First-principles data

| Formula | Space group | Case | Theory | Remark | Mean atomic volume [Å3/atom] | lab value |
|---|---|---|---|---|---|---|
| Ba2PbSn3O9 | P4/mmm | at 2.5 GPa | PET-MAD-S 1.6 (machine-learned potential) | - | 13.7 | - |
| VNbCSi | R3m | - | DFT (PBE) | - | 13.0 | - |
| tetragonal LaAgO2 | I4_1/amd, #141 | - | DFT (PBE) | - | 17.1 | - |
| monoclinic NbTaLi2O6 | C2, #5 | -1% biaxial strain in the (100) plane | DFT (PBEsol) | - | 11.7 | - |
| B2 CsCl | - | +1.5% biaxial strain in the (001) plane | PET-OMat-S (machine-learned potential) | - | 38.2 | unstrained CsCl (Pm-3m): volume = 34.84 Å³/atom (diffraction) |
| otavite (CdCO3) | R-3c, #167 | - | DFT (PBE) | - | 12.1 | volume = 11.39 Å³/atom (diffraction) |
| trigonal CSi3 | P3m1, #156 | - | Tersoff (force field) | - | 14.5 | - |
| antiperovskite Ca3NBi | - | - | SevenNet-0 (machine-learned potential) | - | 23.8 | volume = 23.36 Å³/atom (diffraction) |
| cubic NbTaCs2O6 | Fm-3m, #225 | - | DFT (r2SCAN) | - | 14.0 | - |
| PtCo3GeSi3 | Pm | -1.2% biaxial strain in the (001) plane | DFT (r2SCAN) | - | 12.5 | - |
| cubic TcN | Pm-3m, #221 | at 3 GPa | DFT (PBE) | - | 10.8 | - |
| orthorhombic Ti3ZrSi2Ge2 | Pmm2, #25 | - | DFT (PBE) | - | 16.4 | - |
| AgAsSe2 | R-3m | - | DFT (r2SCAN) | - | 21.4 | volume = 22.54 Å³/atom (diffraction) |
| Ge2Bi2SeSTe3 | Cm | at 8 GPa | DFT (PBEsol) | - | 24.9 | - |
| tetragonal CeB5C | P4mm, #99 | - | MACE-MPA-0 (machine-learned potential) | - | 9.5 | - |
| HfPtSi2 | Pmc21 | -3.6% biaxial strain in the (010) plane | DFT-LDA | doubtful: it relaxed to a cell whose proportions differ from the given one's by over 8% | 15.1 | - |
| hexagonal La5Si3 | P6_3/mcm, #193 | - | SevenNet-l3i5 (machine-learned potential) | - | 29.7 | La5Si3 (I4/mcm): volume = 28.05 Å³/atom (diffraction) |
| WV3SeTe7 | Pm | -0.5% biaxial strain in the (001) plane | rev-vdW-DF2 | - | 23.7 | - |
| orthorhombic Zr2CoSnGe3 | Cmcm, #63 | - | DFT (PBE) | - | 18.3 | - |
| orthorhombic ReMo2NbS8 | Imm2, #44 | +1.5% biaxial strain in the (010) plane | PBE+D3(BJ) | - | 17.9 | - |
| rhombohedral CdGeP2 | R3m, #160 | +3% biaxial strain in the (0001) plane | DFT-LDA | - | 23.1 | unstrained CdGeP2 (I-42d): volume = 22.15 Å³/atom (diffraction) |
| monoclinic AlFeTb2O6 | P2_1/c, #14 | - | PBE+U | - | 11.1 | - |
| monoclinic Tl2Ga2SbBi3 | Pm, #6 | - | MACE-MPA-0 (machine-learned potential) | - | 30.5 | - |
| Ni | - | -1.5% biaxial strain in the (001) plane | SevenNet-0 (machine-learned potential) | - | 10.6 | unstrained Ni (Fm-3m): volume = 10.94 Å³/atom (293 K, diffraction) |
| trigonal Ga3InSe2S2 | P3m1, #156 | -1.5% biaxial strain in the (0001) plane | PBE+D4 | - | 23.4 | - |
| rhombohedral Cu3InO2 | R-3m, #166 | +2.4% biaxial strain in the (0001) plane | PW91 | - | 16.7 | - |
| monoclinic NbTaY2O8 | P2, #3 | - | DFT (PBE) | - | 12.5 | - |
| Ni5Al3 | Cmmm | - | DFT (PBEsol) | - | 11.3 | - |
| Ba2SnTiO6 | P4/mmm | - | PET-MAD-S 1.6 (machine-learned potential) | - | 13.5 | - |
| RuWO5 | Amm2 | +1.5% biaxial strain in the (010) plane | DFT (r2SCAN) | - | 13.2 | - |
| Ce3HfO8 | P4/mmm | at 3 GPa | PET-OMat-S (machine-learned potential) | - | 12.7 | - |
| hexagonal CdTe | P6_3mc, #186 | -0.5% uniaxial strain along [1-100] | SevenNet-0 (machine-learned potential) | - | 36.4 | unstrained CdTe (F-43m): volume = 34.01 Å³/atom (diffraction) |